Simulation summary

According to r²SCAN, monoclinic ordered Ti2Te2.5S0.5 (C2/m, no. 12) (constrained to the Zr4Te5S lattice) has a calculated bandgap of 0.00 eV.
At the HSEsol+SOC level, triclinic Ni2Pd2Au3In2 (P1, no. 1) (P1-type ordering) shows a calculated bandgap of 0.00 eV.
According to HSE, rhombohedral AuGa4Sb (R-3m, no. 166) has a calculated bandgap of 0.00 eV.
At the GW (G0W0@r2SCAN) level, rhombohedral InGa4PAs4 (R3m, no. 160) shows a calculated bandgap of 1.06 eV.
At the GGA-PBEsol level, monoclinic AlBiS2 (P2/c, no. 13) shows a calculated bandgap of 0.00 eV.
At the rev-vdW-DF2 level, orthorhombic ZrSnS4 (Imm2, no. 44) (constrained to the ZrSnSe4 lattice) shows a calculated bandgap of 1.26 eV.
Experiment gives unstrained InSe (P63/mmc) a band gap of 1.34 eV (single crystal, 17 K, optical absorption edge). At the B3PW91 level, β-InSe (P63/mmc) (+1.2% shear strain between [1-100] and [11-20]) shows a calculated bandgap of 1.58 eV.
At the HSE06+D3 level, monoclinic Bi2Sb2STe5 (P2/m, no. 10) shows a calculated bandgap of 0.48 eV.
According to LDA, trigonal Cs2NaTa3O9 (P-3m1, no. 164) has a calculated bandgap of 1.94 eV.
According to r²SCAN, La3LuBiSb3 (Amm2) has a calculated bandgap of 0.00 eV.
Experiment gives Al2Cu (I4/mcm) a band gap of 0 eV (Al2Cu type, a metal, no gap). At the MN12-SX level, θ-Al2Cu shows a calculated bandgap of 0.00 eV.
At the vdW-DF-C09 level, hexagonal Sc3Pd2Al3Ga (P-6, no. 174) shows a calculated bandgap of 0.00 eV.
At the N12 level, tetragonal LiCu2SbS4 (I-42m, no. 121) shows a calculated bandgap of 0.54 eV.
According to PBEsol+DMFT, trigonal Ba3CaRu2S9 (P-3m1, no. 164) has a calculated bandgap of 0.00 eV.
At the HISS level, tetragonal YIrFeB2 (I-4m2, no. 119) shows a calculated bandgap of 0.00 eV.
At the HSE level, tetragonal Cu3SbTe4 (I-42m, no. 121) ((001) in-plane biaxial strain of +2%) shows a calculated bandgap of 0.00 eV.